DFT results

rutile-type CoF2 | r²SCAN0 | unit cell dimension a: 4.665 Å | lattice parameter c: 3.168 Å; vs measured: a = 4.7, c = 3.19 Å (rutile)
LiMgVO4 [Cmcm] | r²SCAN+D3 | average volume per atom: 10.6 Å³/atom; vs measured: volume 10.80 Å³/atom (293 K, diffraction)
orthorhombic Mg2Cu [Fddd] | rev-vdW-DF2 | formation energy: -0.12 eV atom⁻¹; vs measured: formation enthalpy -29.41 kJ/mol (calorimetry)
orpiment (As2S3) [P21/c] | BEEF-vdW | theoretical band gap: 2.28 eV; vs measured: band gap 2.7 eV (monoclinic alpha (orpiment), optical absorption)